Benchmark for C40 CrSi2

C33. Calculations give 464.2 GPa with r2SCAN+rVV10, 439.1 GPa with PBEsol, 383.6 GPa with PET-OMAD-S (machine-learned potential), 410.6 GPa with PBE, 424.6 GPa with MACE-MPA-0 (machine-learned potential), 457.8 GPa with r2SCAN, 389.6 GPa with PW91 and 353.3 GPa with PET-OMat-S (machine-learned potential). Experiment gives 385.2 GPa (single crystal).

Volume. Calculations give 11.89 Å³/atom with SevenNet-0 (machine-learned potential), 11.54 Å³/atom with r2SCAN+rVV10, 11.45 Å³/atom with PET-OMat-S+D3(BJ) (machine-learned potential), 11.89 Å³/atom with PBE, 11.9 Å³/atom with MACE-MPA-0 (machine-learned potential), 11.66 Å³/atom with rSCAN, 11.23 Å³/atom with PET-OMAD-S+D3(BJ) (machine-learned potential), 11.59 Å³/atom with r2SCAN, 11.7 Å³/atom with WC, 11.6 Å³/atom with PET-OMAD-S (machine-learned potential), 11.59 Å³/atom with PBEsol, 11.44 Å³/atom with HSE06, 11.32 Å³/atom with LDA and 11.59 Å³/atom with TPSS. Measurements give 12.02 Å³/atom (diffraction).

Young's modulus. Calculations give 371.9 GPa with PBE, 334.9 GPa with PET-OMat-S (machine-learned potential), 423.2 GPa with r2SCAN+rVV10, 396.9 GPa with PBEsol, 351.8 GPa with PW91, 339.7 GPa with MACE-MPA-0 (machine-learned potential), 418.2 GPa with r2SCAN and 344.9 GPa with PET-OMAD-S (machine-learned potential). Measurements give 347 GPa and 354.6 GPa (single crystal).

Thermal expansion at 300 K. Calculations give 7.837 10⁻⁶/K with PET-OMAD-S (machine-learned potential) and 7.511 10⁻⁶/K with PBEsol. Measurements give 13 10⁻⁶/K (hexagonal) and 12.1 10⁻⁶/K (powder, 295 to 800 K, X-ray diffraction of Dasgupta et al.).

Grüneisen parameter at 300 K. Calculations give 1.62 with PET-OMAD-S (machine-learned potential) and 1.646 with PBEsol. Measurements give 2 (295 K, approximate).

Debye temperature. Calculations give 852.5 K with r2SCAN+rVV10, 757.8 K with MACE-MPA-0 (machine-learned potential), 825.1 K with PBEsol, 782.7 K with PW91, 802.5 K with PBE, 762.7 K with PET-OMAD-S (machine-learned potential), 753.8 K with PET-OMat-S (machine-learned potential) and 848 K with r2SCAN. Measurements give 793 K (single crystal, from elastic constants, from the single-crystal elastic constants of Nakamura).